Computed values

| compound | space group | theory | remark | result | measured |
|---|---|---|---|---|---|
| BeAl2SnAs4 | I-4 | DFT-HSE06 | - | calculated minimum vertical gap between the valence and conduction bands 1.88 eV | - |
| Na2HgSnS4 | I-42m | DFT-HSE06 | - | calculated minimum vertical gap between the valence and conduction bands 2.34 eV | - |
| CuI (copper(I) iodide) | P4/nmm | r2SCAN+rVV10 | - | calculated minimum vertical gap between the valence and conduction bands 2.01 eV | CuI (zincblende, F-43m): band gap 3.1 eV |
| LaSnSbO6 | P312 | DFT-HSE06 | - | calculated minimum vertical gap between the valence and conduction bands 5.18 eV | - |
| Cs3SbTe3 | R3m | DFT-HSE06 | - | calculated minimum vertical gap between the valence and conduction bands 1.88 eV | - |
| TlCuO | Cmcm | DFT-HSE06 | - | calculated minimum vertical gap between the valence and conduction bands 1.25 eV | - |
| VO2F (vanadium dioxyfluoride) | Cc | DFT-r2SCAN | - | calculated minimum vertical gap between the valence and conduction bands 2.10 eV | - |
| SrZnOS | P63mc | DFT-HSE06 | - | calculated minimum vertical gap between the valence and conduction bands 3.82 eV | - |
| RbCaAs | P4/nmm | DFT-HSE06 | - | calculated minimum vertical gap between the valence and conduction bands 2.32 eV | - |
| RbAsCl6 | R-3 | DFT-HSE06 | - | calculated minimum vertical gap between the valence and conduction bands 2.46 eV | - |
| KAlTiO4 | Pna21 | DFT-r2SCAN | - | calculated minimum vertical gap between the valence and conduction bands 5.22 eV | - |
| SrO2 | Pnma | r2SCAN+rVV10 | - | calculated minimum vertical gap between the valence and conduction bands 3.04 eV | - |
| BaSi(BO3)2 | R-3 | DFT-HSE06 | - | calculated minimum vertical gap between the valence and conduction bands 6.74 eV; density 4.26 g/cc; energy above the convex hull of competing phases 112 meV atom⁻¹ | - |
| NaPbP | P63mc | DFT-HSE06 | - | calculated minimum vertical gap between the valence and conduction bands 1.02 eV | - |
| CaLu2Se4 | I41/amd | r2SCAN+rVV10 | - | calculated minimum vertical gap between the valence and conduction bands 2.10 eV | - |
| Li4BaP2 | R-3m | DFT-HSE06 | - | calculated minimum vertical gap between the valence and conduction bands 2.00 eV | - |
| Hg3NbOF5 | Cm | vdW-DF3-opt2 | - | calculated minimum vertical gap between the valence and conduction bands 1.42 eV | - |
| Tl4SiO4 (thallium orthosilicate) | I41/a | DFT-r2SCAN | - | calculated minimum vertical gap between the valence and conduction bands 2.68 eV | - |
| NaIn(CO3)2 | Pbcn | DFT-HSE06 | - | calculated minimum vertical gap between the valence and conduction bands 5.62 eV; density 3.60 g/cc | - |
| rhombohedral SbI3 | R-3 | DFT-HSE06 | - | calculated minimum vertical gap between the valence and conduction bands 2.63 eV | band gap 2.2 eV |
| Mg2OF2 | P-3m1 | DFT-HSE06 | - | calculated minimum vertical gap between the valence and conduction bands 7.00 eV | - |
| NaSnAs | P63mc | DFT-HSE06 | - | calculated minimum vertical gap between the valence and conduction bands 1.00 eV | smallest direct gap 0.76 eV (powder, diffuse reflectance) |
| Na4BeAs2 | R-3m | DFT-HSE06 | - | calculated minimum vertical gap between the valence and conduction bands 1.42 eV | - |
| Rb2YInCl6 | P21/c | HSE06+D3 | - | calculated minimum vertical gap between the valence and conduction bands 4.37 eV; density 3.06 g/cc; energy above the convex hull of competing phases 39 meV atom⁻¹ | - |
| K2GeBr2Cl2 | Pbam | DFT-HSE06 | - | calculated minimum vertical gap between the valence and conduction bands 3.92 eV | - |
| brannerite-type MgV2O6 | C2/m | DFT-HSE06 | - | calculated minimum vertical gap between the valence and conduction bands 4.16 eV | - |
| CsZnH3 | Immm | r2SCAN+rVV10 | - | calculated minimum vertical gap between the valence and conduction bands 4.32 eV | - |
| K2PdBr6 (potassium hexabromopalladate(IV)) | Fm-3m | DFT-HSE06 | - | calculated minimum vertical gap between the valence and conduction bands 1.22 eV | - |
| PdCl2 (palladium(II) chloride) | Pnnm | DFT-HSE06 | - | calculated minimum vertical gap between the valence and conduction bands 2.71 eV | - |
| Rb3TbF6 | I4/m | DFT-HSE06 | 4f levels left out | calculated minimum vertical gap between the valence and conduction bands 8.15 eV | - |
| wurtzite indium phosphide | P63mc | DFT-HSE06 | - | calculated minimum vertical gap between the valence and conduction bands 1.48 eV | InP (P63mc): band gap 1.42 eV (nanostructure, 300 K, photoluminescence) |
| PbPo(BO3)2 | R-3 | DFT-HSE06 | - | calculated minimum vertical gap between the valence and conduction bands 4.55 eV | - |